## CrTiCN (space group R3m), +2% biaxial strain in the (0001) plane, other dimensions held
GGA-PBEsol results
remark: not the ground state
average nearest-neighbor distance: 2.072 Å
minimum first-shell distance around N: 2.105 Å
maximum distance from N to its first-shell neighbors: 2.130 Å

## K₂GeF₆ (space group No. 164), -1% uniaxial strain along [0001]
GGA-PBEsol results
cell volume per atom: 14.1 Å³ per atom
experiment: unstrained K2GeF6 (P-3m1): volume = 14.13 Å³/atom (diffraction)

## InN (space group No. 194)
PET-OMat-S (machine-learned potential) results
cell volume per atom: 13.5 Å³ per atom
experiment: InN (P63mc): volume = 15.39 Å³/atom (diffraction)

## ordered Ge₂.₅Sn₀.₅N₄ (space group No. 6)
PET-MAD-S 1.6 (machine-learned potential) results
lowest Γ-point phonon frequency excluding acoustic modes (imaginary reported as negative): 83.75 cm⁻¹

## K3Sb (space group P63/mmc), at 1.5 GPa
r²SCAN results
lattice parameter a: 5.902 Å
lattice constant c: 10.40 Å
ρ_calc: 2.530 g/cc
average nearest-neighbor distance: 3.426 Å
minimum first-shell distance around Sb: 3.407 Å
maximum distance from Sb to its first-shell neighbors: 3.818 Å
experiment: K3Sb (hexagonal, P63/mmc) at ambient pressure: density = 2.35 g/cm³ (calculated density); K3Sb (α, P63/mmc) at ambient pressure: a = 6.03, c = 10.69 Å

## ZrSe₂ (space group No. 14)
GFN1-xTB (tight binding) results
cell volume per atom: 23.3 Å³ per atom

## Ti₆ZnSn (space group No. 187), +1% biaxial strain in the (11-20) plane, other dimensions held
GGA-PBEsol results
average nearest-neighbor distance: 2.855 Å
minimum first-shell distance around Ti: 2.850 Å
maximum distance from Ti to its first-shell neighbors: 2.906 Å

## BaSnRu₂O₆ (space group No. 44)
SevenNet-0 (machine-learned potential) results
G_VRH: 37.72 GPa
E_VRH: 101.7 GPa

## CeZn5 (space group P6/mmm)
revPBE results
magnetization M: 0.12 μB/atom

## ordered CoGe₀.₂₅Si₀.₇₅ (space group No. 146), +1.5% uniaxial strain along [0001], other dimensions held
GGA-PBEsol results
strain energy: 2.678 meV atom⁻¹
uniaxial stress σ (positive in tension): 5.442 GPa

## alpha-quartz SiO₂
BKS (force field) results
ΔE relative to Fddd: -28.54 meV atom⁻¹

## Ba₂ZrMoO₆ (space group No. 225), -1.2% uniaxial strain along [111]
DFT-LDA results
electronic density of states near the Fermi level (within about 0.2 eV): 0.375 states/eV per atom
strain energy: 1.357 meV atom⁻¹
uniaxial stress σ (positive in tension): -2.783 GPa

## ordered Sn₀.₇₅Ge₀.₂₅O (space group No. 4), -3% biaxial strain in the (010) plane
rev-vdW-DF2 results
hole conductivity effective mass (directional harmonic mean): 1.081 mₑ
strain energy: 10.14 meV atom⁻¹
avg. in-plane stress (+ = tension): -2.857 GPa

## TiBr2 (space group Fm-3m)
r2SCAN+rVV10 results
maximum spin magnetic moment on a single atom: 1.676 μ_B

## HfTa₃O₈ (space group No. 47)
r²SCAN results
remark: doubtful: it includes the strain energy of another functional's geometry
formation enthalpy: -2.99 eV atom⁻¹

## ordered NiSn₀.₇₅Si₀.₂₅ (space group No. 6), +1.5% biaxial strain in the (010) plane
GGA-PBEsol results
cell volume per atom: 15.3 Å³ per atom

## Nb3MoN4 (space group Pmm2), +4.5% uniaxial strain along [010], other dimensions held
GGA-PBEsol results
electronic density of states near the Fermi level (within about 0.2 eV): 0.312 states/eV per atom
strain energy: 47.59 meV atom⁻¹
uniaxial stress σ (positive in tension): 31.26 GPa

## Ba₂SbTaO₆ (space group No. 123)
MACE-MPA-0 (machine-learned potential) results
formation enthalpy: -2.62 eV atom⁻¹

## NaCl-type CaS
GGA-PBEsol results
calculated E_g: 2.19 eV
experiment: band gap = 4.43 eV (NaCl type, single crystal, 2 K, indirect, X conduction band to Γ valence band)

## MgCd₃Zn₃O₇ (space group No. 8), -0.8% uniaxial strain along [001]
GGA-PBE results
electron band mass: 0.09 mₑ

## Zr₆C₅N (space group No. 12)
optB88-vdW results
electronic density of states near the Fermi level (within about 0.4 eV): 0.176 states/eV per atom

## Ti₃Ag (space group No. 221), -2% biaxial strain in the (001) plane
EAM (force field) results
cell volume per atom: 17.8 Å³ per atom
experiment: unstrained Ti3Ag (P4/mmm): volume = 17.31 Å³/atom (diffraction)

## NaBaTiBiO₆ (space group No. 216), -2% uniaxial strain along [001]
GGA-PBEsol results
strain energy: 4.918 meV atom⁻¹
uniaxial stress σ (positive in tension): -5.858 GPa

## Sn₃Si₂C₃ (space group No. 156)
rev-vdW-DF2 results
ρ_calc: 5.561 g/cc
average nearest-neighbor distance: 2.003 Å
lattice parameter a: 3.215 Å
lattice constant c: 14.96 Å
mean distance between the Sn site and its first-shell neighbors: 2.312 Å